First-principles data

When a substitutional iron impurity at the gallium site (site 1 of 2) in InGaSe2 (space group No. 156) (substitution level 1/8) is calculated with PBE+D3(BJ) (remark: doubtful), the substitutional energy is 1.72 eV.

When wurtzite CdS (space group No. 186) is calculated with LDA, the a-axis length is 4.088 angstrom and the unit-cell edge length c is 6.662 angstrom. In the lab, CdS (P63mc) shows a = 4.136, c = 6.714 Å.